Simulation summary

ordered AlP0.25Sb0.75 (R3m) by PBEsol -> elastic constant C33 116.0 GPa, elastic constant C44 27.22 GPa, Poisson's ratio (Hill average) 0.276, Vickers hardness (empirical estimate) 4.677 GPa, longitudinal speed of sound in a polycrystal 5.077 km/s, transverse speed of sound in a polycrystal 2.825 km/s
MgHgSe2 (P-4m2) by PBEsol -> elastic constant C33 55.61 GPa, elastic constant C44 20.78 GPa, Poisson's ratio (Hill average) 0.366, longitudinal speed of sound in a polycrystal 3.437 km/s, transverse speed of sound in a polycrystal 1.581 km/s, elastic Debye temperature 175.7 K
Sc3AlN4 (I4/mmm), -0.5% biaxial strain in the (001) plane by PBEsol -> elastic constant C33 424.2 GPa, elastic constant C44 181.5 GPa, energy relative to the unstrained cell 0.832 meV/atom, mean in-plane stress, positive in tension -2.313 GPa, Poisson's ratio (Hill average) 0.200, longitudinal speed of sound in a polycrystal 10.22 km/s
stannite Cu2ZnGeS4 (I-42m) by PBEsol -> elastic constant C33 114.9 GPa, elastic constant C44 50.06 GPa, Poisson's ratio (Hill average) 0.317, longitudinal speed of sound in a polycrystal 5.457 km/s, transverse speed of sound in a polycrystal 2.827 km/s, elastic Debye temperature 358.2 K; vs measured: Debye temperature 340 K (polycrystal, from elastic constants, from ultrasonic pulse-echo speeds of sound)
Ru2GeTi (P4/mmm) by PBEsol -> elastic constant C33 420.6 GPa, elastic constant C44 68.34 GPa, Drude plasma energy (mean over directions) 3.478 eV, Drude plasma energy (in the basal plane) 3.979 eV, Drude plasma energy (along c) 2.153 eV, resistivity times mean free path, ρλ (mean over directions) 22.20 10⁻¹⁶ Ω m²
NaInSe2 (R-3m) by PBEsol -> elastic constant C33 61.05 GPa, elastic constant C44 22.72 GPa, Poisson's ratio (Hill average) 0.250, longitudinal speed of sound in a polycrystal 3.829 km/s, transverse speed of sound in a polycrystal 2.210 km/s, elastic Debye temperature 253.9 K
alpha-GeTe (R3m), at 1 GPa by PBEsol -> elastic constant C33 65.35 GPa, elastic constant C44 48.18 GPa, Poisson's ratio (Hill average) 0.203, longitudinal speed of sound in a polycrystal 3.903 km/s, transverse speed of sound in a polycrystal 2.381 km/s, elastic Debye temperature 265.4 K; vs measured: GeTe (R3m) at ambient pressure: Poisson's ratio 0.27 (resonant ultrasound spectroscopy at room temperature), longitudinal speed of sound 2.98 km/s (polycrystal, 300 K, resonant ultrasound), transverse speed of sound 1.8 km/s (polycrystal, resonant ultrasound spectroscopy); GeTe (rhombohedral, R3m) at ambient pressure: Debye temperature 215.3 K (ceramic, 300 K, from elastic constants, derived from ultrasonic sound velocities)
Zr2TaHfN4 (P-6m2) by PBEsol -> elastic constant C33 568.5 GPa, elastic constant C44 140.1 GPa, Poisson's ratio (Hill average) 0.252, longitudinal speed of sound in a polycrystal 6.878 km/s, transverse speed of sound in a polycrystal 3.959 km/s, elastic Debye temperature 583.3 K
Ga2AlSbAs2 (I-4m2) by PBEsol -> elastic constant C33 95.00 GPa, elastic constant C44 46.15 GPa, Poisson's ratio (Hill average) 0.256, Vickers hardness (empirical estimate) 5.564 GPa, longitudinal speed of sound in a polycrystal 4.782 km/s, transverse speed of sound in a polycrystal 2.738 km/s
matlockite-type BaFCl (P4/nmm) by PBEsol -> elastic constant C33 67.32 GPa, elastic constant C44 20.12 GPa, Poisson's ratio (Hill average) 0.313, longitudinal speed of sound in a polycrystal 4.005 km/s, transverse speed of sound in a polycrystal 2.088 km/s, elastic Debye temperature 245.4 K; vs measured: C33 65.6 GPa (sound velocities), C44 20.4 GPa (sound velocities)
hexagonal TiB2 by r²SCAN -> elastic constant C33 469.6 GPa, elastic constant C44 266.3 GPa, Drude plasma energy (along c) 3.506 eV, resistivity times mean free path, ρλ (mean over directions) 23.01 10⁻¹⁶ Ω m², resistivity times mean free path, ρλ (in the basal plane) 21.18 10⁻¹⁶ Ω m², resistivity times mean free path, ρλ (along c) 27.82 10⁻¹⁶ Ω m²; vs measured: C33 440 GPa (single crystal), C44 250 GPa (hexagonal, single crystal, 298 K)
CaCu5-type LaCu5 (P6/mmm) by PBEsol -> elastic constant C33 167.6 GPa, elastic constant C44 33.80 GPa, Poisson's ratio (Hill average) 0.358, longitudinal speed of sound in a polycrystal 4.374 km/s, transverse speed of sound in a polycrystal 2.055 km/s, elastic Debye temperature 278.0 K; vs measured: Debye temperature 258.9 K (Haucke compound, polycrystal, calorimetric, low-temperature calorimetry)
PtSnO2 (R-3m) by PBEsol -> elastic constant C33 304.4 GPa, elastic constant C44 17.58 GPa, Drude plasma energy (mean over directions) 4.508 eV, Drude plasma energy (in the basal plane) 5.235 eV, Drude plasma energy (along c) 2.484 eV, resistivity times mean free path, ρλ (mean over directions) 14.05 10⁻¹⁶ Ω m²
Ta2NbN3 (P-6m2) by PBEsol -> elastic constant C33 842.9 GPa, elastic constant C44 248.6 GPa, Poisson's ratio (Hill average) 0.216, longitudinal speed of sound in a polycrystal 7.287 km/s, transverse speed of sound in a polycrystal 4.383 km/s, elastic Debye temperature 656.2 K
Hf2TaC3 (P-3m1) by PBEsol -> elastic constant C33 534.4 GPa, elastic constant C44 232.2 GPa, Drude plasma energy (mean over directions) 5.203 eV, Drude plasma energy (in the basal plane) 5.191 eV, Drude plasma energy (along c) 5.226 eV, resistivity times mean free path, ρλ (mean over directions) 13.30 10⁻¹⁶ Ω m²
ordered ZnSe0.25Te0.75 (P-4m2) by PBEsol -> elastic constant C33 73.12 GPa, elastic constant C44 32.98 GPa, Poisson's ratio (Hill average) 0.300, longitudinal speed of sound in a polycrystal 3.909 km/s, transverse speed of sound in a polycrystal 2.091 km/s, elastic Debye temperature 233.2 K